First-principles data

Compound	Space group	Case	Theory	Remark	Theoretical E_gap [eV]	expt.
intermetallic AuAg	R-3m	(10-10) surface, 6.8 Å slab	PBE	-	0.00	-
BeZn2S3	P3m1	(11-20) surface, 7.3 Å film	HSE06@PBE	-	4.15	-
3C-SiC	F-43m	-	WC	-	1.32	band gap 2.39 eV (3C, 298 K)
Ta2NbGe6	C222	-	r2SCAN	-	0.00	-
intermetallic ScAu2	I4/mmm	(0 0 1) surface, 4.4 Å slab	WC	-	0.00	-
HgZnTe2	R3m	(11-20) surface, 6.7 Å film	HSE06	-	1.83	-
hafnium(IV) oxide (HfO2)	-	(100) surface slab, ≈9 Å thick, Hf → Sn substitution at the outermost Hf sites	HSE06	-	1.90	-
ordered SrZr0.5Ti0.5O3	I4/m	(1 0 0) surface, 11.2 Å slab	PBE	-	3.02	-
Si3Ge2C7	Cm	-	LDA	-	0.00	-
ordered Cd0.125Hg0.25Zn0.625S	Pm	-	GLLB-SC	-	2.18	-
Bi2Te3	R-3m	sheet, 2 layers	HSEsol	-	0.87	Bi2Te3 (rhombohedral tetradymite, R-3m): band gap 0.14 eV (film, 10 layers, 300 K, ARPES)
intermetallic GaSn	I-4m2	(1 0 0) surface, 16.6 Å slab	LDA	-	0.00	-
K2TaNbO6	Fm-3m	-	HSE06@PBE	doubtful: the result may have an error that comes from the set-up or the analysis	3.68	KTa0.5Nb0.5O3 (alloy): band gap 3.6 eV
ordered Hf0.5Ti0.5O2	P21212	(0 1 0) surface, 10.1 Å slab	HSE06	-	4.47	Hf0.5Ti0.5O2 (orthorhombic, Pbcn): optical gap 3.42 eV (film, annealed, indirect allowed transition, XPS Hf:Ti 0.38:0.62, optical absorption)
ordered SnS0.5Se1.5	Cm	-	PBE+D3(BJ)	-	0.52	-
ordered BiSbSe1.5S0.5Te	Pm	-	PBE+D3(BJ)	-	0.54	-
ordered Sn0.5Ge0.5Bi2Se4	Cm	-	rev-vdW-DF2	doubtful: the gap is so narrow that the bands may be crossed or inverted	0.14	-
ordered Sn0.5Si0.5O2	C2	-	PBEsol	-	2.57	-
ordered Sn0.5Ge0.5Se	-	nanosheet	PBEsol	-	0.97	-
silver(I) nitrite (AgNO2)	Imm2	nanosheet, 3 monolayers	HSE06@PBE	-	2.35	-
Janus SnSSe	P3m1	sheet, 4 layers	HSE06@PBE	-	1.06	SnSSe (alloy, P-3m1): band gap 1.59 eV (nanostructure, diffuse reflectance)
corundum (aluminum(III) oxide)	-	(0001) surface, 8.8 Å slab	HSE06@PBE	-	6.38	bulk Al2O3 (α, R-3c): band gap 8.8 eV (direct)
AgPS3	C2/m	(1 1 0) surface, 11.3 Å slab	HSE06@PBE	-	2.66	-
SnZrSSe3	Cm	nanosheet, 2 monolayers	LDA	-	0.52	-